Simulation summary

Mg3SeTe2 (P3m1)
functional: MS2
calculated energy gap: 2.5 eV

NiTe (P63/mmc), in the CrTe lattice
functional: DFT (PBE)
magnetic moment: 0.0 μ_B/atom

CsB2VO6 (Pmn21)
functional: PBE+U
magnetic moment: 0.0 μ_B/atom

MnCoSn2O6 (R3), biaxial ε∥ = -2.4%, (0001) plane
functional: DFT (PBEsol)
volume per atom: 11 Å^3/atom

Li2ClI (Amm2)
functional: DFT-LDA
calculated smallest valence-to-conduction band gap at the same k-point: 3.891 eV

wurtzite CdS (P63mc)
functional: DFT (PBE)
remark: without LO-TO splitting
highest optical phonon frequency at Γ: 281 cm⁻¹
measured: CdS (F-43m): highest zone-centre phonon 246 cm⁻¹ (film, 4.1 nm, 100 K, in situ resonant Raman)

ScHO2 (Cmc21), at 6 GPa
functional: r2SCAN+rVV10
volume per atom: 10 Å^3/atom

NiGe (F-43m)
functional: DFT (PBEsol)
N(E) within ~0.2 eV of EF: 0.525 states/eV per atom
average Fermi velocity: 7.846 10⁵ m/s
total energy with respect to the Pnma structure: 686.8 meV/atom

WP2 (C2/m), +1% biaxial strain in the (100) plane
functional: DFT (PBEsol)
volume per atom: 15 Å^3/atom
measured: unstrained WP2 (C2/m): volume 14.60 Å³/atom (diffraction)

FeNiB (Fmmm)
functional: DFT (PBEsol)
magnetic moment: 0.6 μ_B/atom

SrCaTi2O6 (Pmm2)
functional: DFT (PBE)
remark: doubtful: it includes the strain energy of another functional's geometry
E_form: -3.1 eV per atom

RbAlO2 (Fd-3m)
functional: GW (G0W0@PBE)
calculated energy gap: 5.7 eV

ordered Mg0.5Zn0.5O (P3m1), +2% biaxial (0001) strain at constant perpendicular cell length
functional: DFT (PBE)
static εr: 9

ZrSiC2 (P3m1)
functional: DFT (PBEsol)
E_form: 0.0 eV per atom

Ge2InGaTe5 (P3m1)
functional: DFT-LDA
volume per atom: 26 Å^3/atom

TiSi2-type TiGe2, strained +5.4% in shear between [010] and [001]
functional: DFT (PBEsol)
average nearest-neighbor distance: 2.600 angstrom
shortest bond length from Ti to its first coordination sphere: 2.600 angstrom
largest Ti–ligand distance in the first coordination shell: 2.891 angstrom